Relaxed structures from a DFT study of interstitial Si in AlP (F-43m)

They can include metastable forms and reference structures, such as a clean host or a free molecule. Learned potentials proposed many of the starting structures, and made any amorphous part.

A periodic cell (Al27P27Si, charge -1, atomic moments summing to 0.4 μB), relaxed in r2SCAN with forces of up to 0.19 eV/Å left:
55
Lattice="-8.2175 0 8.2175 0 8.2175 8.2175 -8.2175 8.2175 0" pbc="T T T"
Al -2.722 2.734 0.018
Al -2.719 5.427 2.765
Al -5.409 8.169 2.76
P -4.132 4.118 4.112
P -6.876 6.827 4.106
P -9.572 9.607 4.07
Al -2.668 2.773 5.378
Al -10.967 5.499 5.495
Al -5.516 5.483 5.468
Al -13.711 8.248 5.545
Al -8.239 8.223 5.462
Al -2.757 8.22 5.48
Al -5.482 10.966 5.494
Al -8.219 13.724 5.534
P -12.201 9.645 6.678
P -6.891 4.154 6.848
P -4.144 6.851 6.84
P -6.874 9.604 6.84
P -9.609 12.338 6.84
P -9.63 6.904 6.864
Al -5.289 2.952 8.056
Al -8.244 5.539 8.215
Al -2.793 5.456 8.209
Al -5.495 8.239 8.212
Al -8.265 10.949 8.218
Al -5.491 13.666 8.247
Al -8.316 16.353 8.241
Al -11.096 8.256 8.253
P -13.803 9.077 8.702
P -9.58 4.146 9.578
P -12.281 6.72 9.639
P -6.87 6.892 9.598
P -9.646 9.595 9.592
P -4.119 9.599 9.591
P -6.884 12.299 9.595
P -12.345 12.396 9.636
P -9.683 14.979 9.583
Si -15.564 9.36 10.007
Al -2.738 8.219 10.949
Al -5.487 5.555 10.984
Al -8.262 8.238 10.973
Al -11.003 10.957 10.964
Al -5.497 10.951 10.972
Al -8.257 13.678 10.958
Al -8.265 2.951 11.1
P -9.6 6.841 12.347
P -12.348 9.591 12.349
P -6.871 9.588 12.349
P -9.615 12.32 12.348
P -15.033 12.426 12.401
P -12.334 15.113 12.356
Al -8.24 10.945 13.717
P -9.604 9.568 15.07
P -12.32 12.323 15.086
P -15.085 15.052 15.103
